sillimanite (Al₂SiO₅), -1.5% biaxial strain in the (100) plane | DFT (PBEsol) | distance from O to its farthest first-shell neighbor 1.958 Å | out-of-plane strain ε⊥ for the (100) orientation 1.566 %
tetragonal InPS₄ (I4̄), +1% biaxial strain in the (001) plane | SevenNet-0 (machine-learned potential) | energy difference ΔE with respect to the unstrained lattice 0.196 meV/atom | mean in-plane stress (negative in compression) 0.117 GPa
hexagonal HgSnN₂ (P6̄m2) | PBE+D3(BJ) | V/N 18 Å^3/atom
hexagonal CaCu₅ (P6/mmm) | DFT (PBEsol) | theoretical density 6.812 g cm⁻³ | average nearest-neighbour interatomic distance 2.543 Å | lattice constant a 5.010 Å | unit cell dimension c 4.012 Å | Cu-site bond distance averaged over the first neighbor shell 2.484 Å [experimental value: a = 5.092, c = 4.086 Å (CaCu5 type, at 83.1 at.% Cu)]
hexagonal ordered Cd₀.₁₂₅Mg₀.₈₇₅ (P6̄m2) | RPBE | bulk elastic modulus 36 GPa
TiSnS4 (P3m1), at 1.5 GPa | PBE0 | theoretical smallest direct gap 1.873 eV
tetragonal molybdenum phosphide (MoP) (I4₁md), on the lattice of TaP | DFT (PBEsol) | DOS within ~0.2 eV of EF 0.656 states/eV per atom | Fermi-surface average of vF 3.780 10⁵ m/s | arithmetic mean of the Voigt and Reuss shear moduli 98.75 GPa | Young's modulus (Voigt–Reuss–Hill average) 245.4 GPa | C11 292.1 GPa | C12 104.2 GPa
rhombohedral BiSbSe₂Te (R3m) | PET-OMat-S+D3(BJ) (machine-learned potential) (remark: without LO-TO splitting) | top zone-centre optical mode 182 cm^-1 [experimental value: highest zone-centre phonon = 186.6 cm⁻¹ (5 K, polarised Raman scattering)]
rhombohedral ordered Zr₀.₅Ti₀.₅S₂ (R3̄m) | DFT (PBE) | DOS within ~0.2 eV of EF 0.427 states/eV per atom
hexagonal TaVN₂ (P6̄m2), at 12 GPa | DFT-LDA | DOS within ~0.2 eV of EF 0.111 states/eV per atom
BaFe2P2 (I4/mmm) | r2SCAN meta-GGA | V/N 18 Å^3/atom [experimental value: volume = 18.35 Å³/atom (diffraction)]
trigonal ordered Cs₀.₅K₀.₅I (P3̄m1) | DFT (PBE) | θD from elastic constants 101.9 K